| compound | space group | case | functional | remark | result | expt. |
|---|---|---|---|---|---|---|
| Ba$_2$CdSe$_2$F$_2$ | P-4m2, No. 115 | $\mathrm{O_{F}}$ center (site 1 of 2), 1 in 8 | DFT (PBEsol) | - | substitution energy 3.17 eV | - |
| LaCoNi | P-6m2 | - | r2SCAN meta-GGA | - | density of electronic states g(E) within roughly 0.4 eV on either side of the Fermi level 1.336 states/eV per atom | - |
| Sn$_4$As$_3$S | Cmmm, No. 65 | $\mathrm{Fe_{Sn}}$ center (next to 5 As and 1 S), 1 in 16 | r2SCAN meta-GGA | - | cell parameter a 8.076 Å; b lattice parameter 11.49 Å; unit-cell parameter c 4.035 Å; doped-site bond distance d$_{avg}$, averaged over the 6 nearest neighbours 2.632 Å; volume change per atom -1.856 % | - |
| Mg$_2$SiO$_4$ (001) surface | Fddd, No. 70 | 13.5 Å film | HSE06 hybrid DFT | - | mean distance to the closest neighbouring atom 1.735 Å; z$_{max}$ − z$_{min}$ of the slab's atomic positions 12.26 Å; minimum nearest-neighbour distance 1.623 Å | - |
| Y$_2$IrGa$_3$ (10-10) surface | P6$_3$/mmc, No. 194 | 14.1 Å film | HSE06 hybrid DFT | - | calculated VBM–CBM gap 0.00 eV | - |
| TlBO$_3$ | R-3c, No. 167 | - | MACE-MPA-0 (machine-learned potential) | - | mean atomic volume 12.1 Å³/atom | - |
| Ge2SSe | - | neutral Se vacancy in a sheet, 32-atom cell | HSE06 hybrid DFT | - | calculated widest DOS gap near the Fermi level E$_F$ 1.249 eV; calculated highest occupied to lowest unoccupied eigenvalue gap 1.249 eV | - |
| Ca2AgAuAs2 | - | (11-20) film, about 9 Å thick, with Hg for the outermost Ag | BEEF-vdW | - | work function 4.47 eV | - |
| cubic CaSiO$_3$ perovskite | Pm-3m, No. 221 | - | DFT (PBEsol) | - | shear modulus (VRH average) 162.8 GPa; E$_{VRH}$ 395.6 GPa; single-crystal elastic constant C11 378.2 GPa; single-crystal elastic constant C12 158.1 GPa; single-crystal elastic constant C44 211.6 GPa; ν$_{VRH}$ 0.215 | - |
| Cu3AgN4C4O4 | No. 2 | - | rev-vdW-DF2 | doubtful | calculated VBM–CBM gap 1.80 eV | - |
| FeAsO$_4$ | Pmn2$_1$, No. 31 | $\mathrm{Pb_{Fe}}$ center, 1 in 4 | PBEsol+DMFT | not the ground state | max. long-lived d moment (PM state) 4.672 μ_B; largest instantaneous d-electron local moment 4.704 μ_B | - |
| Mn4Al3Zn | I4/mmm | - | SOGGA | - | density of electronic states g(E) within roughly 0.4 eV on either side of the Fermi level 0.640 states/eV per atom; spin polarization ratio near the Fermi energy -37.73 %; largest local spin magnetic moment μ$_{spin}$ 2.582 μ_B | - |
| LaPd2GeSb | P4/nmm | - | HSE06 hybrid DFT | - | density of electronic states g(E) within roughly 0.2 eV on either side of the Fermi level 0.326 states/eV per atom | - |
| Zr$_3$CoGe$_2$ (001) surface | Pnma, No. 62 | 15.6 Å film | HSE12 | - | work function 4.12 eV | - |
| Sr$_2$ZrAlO$_6$ | Fm-3m, No. 225 | $\mathrm{V_{Zr}}^{0}$ center, 40-atom cell | HSE06 hybrid DFT | - | density of electronic states g(E) within roughly 0.4 eV on either side of the Fermi level 0.573 states/eV per atom | - |
| W2Ir5Pt | Amm2 | neutral Pt vacancy, 32-atom cell, from the pure elements | revTPSS | doubtful: it includes the strain energy of another functional's geometry | formation energy E$_f$ 2.72 eV | - |
| Mg$_5$Cu (10-10) surface | P-62m, No. 189 | 9.2 Å film | HSE06 hybrid DFT | - | work function 3.51 eV | - |
| MnIr$_2$Co (100) surface | I-4m2, No. 119 | 5.5 Å film | r2SCAN meta-GGA | doubtful: it includes the strain energy of another functional's geometry | surface energy 2.46 J/m² | - |
| Mn$_2$Fe$_2$PdNi$_3$ | P4/mmm, No. 123 | - | PET-OMat-S (machine-learned potential) | - | min. optical phonon freq. at Γ (imag. as negative) 76.29 1/cm | - |
| PdAg$_4$Zn$_5$ | P4/mmm, No. 123 | - | HSE06 hybrid DFT | - | calculated VBM–CBM gap 0.00 eV | - |
| MnRhSb | F-43m | - | BEEF-vdW | - | mean atomic volume 19.3 Å³/atom | volume = 19.34 Å³/atom (diffraction) |
| Tl$_2$SeCl$_2$Br$_4$ (101) surface | I4/m, No. 87 | 5.8 Å film | DFT-LDA | - | EA 4.87 eV | - |
| Na3Sn2F6Cl | R-3c | - | GW (G0W0 from r²SCAN) | - | calculated widest DOS gap near the Fermi level E$_F$ 5.538 eV; calculated highest occupied to lowest unoccupied eigenvalue gap 5.538 eV | optical gap = 3.88 eV (UV-vis-NIR diffuse reflectance edge) |
| PtPd$_3$ (11-20) surface | P-6m2, No. 187 | 5.5 Å film | r²SCAN+D3(BJ)+SOC | doubtful: it includes the strain energy of another functional's geometry | surface energy 2.34 J/m² | - |
| YIrZn | P31m | Cu substituting for Zn, 1 in 9 | r²SCAN+SOC | - | density of electronic states g(E) within roughly 0.4 eV on either side of the Fermi level 0.434 states/eV per atom | - |
| RuCo$_3$ (10-10) surface | P-3m1, No. 164 | 11.1 Å film | r2SCAN meta-GGA | - | work function 4.76 eV | - |
| Sr$_2$ZnPAs (110) surface | Cmc2$_1$, No. 36 | 12.2 Å film | HISS | - | EA 1.65 eV | - |
| MnTiF6 | Fm-3m | (001) surface, 4.0 Å film | DFT (PBEsol) | - | largest local spin magnetic moment μ$_{spin}$ 4.221 μ_B | - |
| Fe$_2$P$_2$O$_7$ (010) surface | P2$_1$/c, No. 14 | 4.9 Å film | GAM | - | net magnetic moment μ 0.73 μ_B/atom | - |
| Zr$_2$FeIn | P4/mmm, No. 123 | - | DFT (PBEsol) | - | density of electronic states g(E) within roughly 0.2 eV on either side of the Fermi level 0.810 states/eV per atom; spin polarization ratio near the Fermi energy 25.57 %; shear modulus (VRH average) 15.25 GPa; E$_{VRH}$ 43.78 GPa; single-crystal elastic constant C11 167.8 GPa; single-crystal elastic constant C12 56.15 GPa | - |
| MgHgPb$_2$P$_4$ | I-4, No. 82 | - | r2SCAN meta-GGA | - | enthalpy of formation -0.03 eV per atom | - |
| InAl$_4$P$_2$As$_3$ (010) surface | Cm, No. 8 | 8.0 Å film | r2SCAN meta-GGA | - | surface energy 0.84 J/m² | - |